Calculated properties

ZnHg6S2Se5 [R3m] / PET-MAD-S 1.6 (machine-learned potential) (remark: without LO-TO splitting) / ω_max(Γ) 253 cm^-1
Nb2TaAsP2 [Imm2] / PBEsol / enthalpy of formation -0.95 eV atom⁻¹
PdNi2Al [P4/mmm], -1% uniaxial strain along [001] / HSE06 / volume per atom 12.7 Å³/atom
ordered Hf0.75Zr0.25N [Cmmm] / MACE-MPA-0 (machine-learned potential) / incompressibility 272 GPa
BiCuBa [P-6m2] / AM05 / volume per atom 29.9 Å³/atom [measured: BiCuBa (P63/mmc): volume = 30.43 Å³/atom (diffraction)]
SnInTe [R-3m] / r²SCAN+rVV10 (remark: doubtful: the gap is so narrow that the bands may be crossed or inverted) / calculated smallest valence-to-conduction band gap at the same k-point 0.088 eV
CoGe2 [Fm-3m] / r²SCAN (remark: without LO-TO splitting) / ω_max(Γ) 222 cm^-1
Ga2STe2 [I4_1md] / SCAN / calculated smallest valence-to-conduction band gap at the same k-point 1.226 eV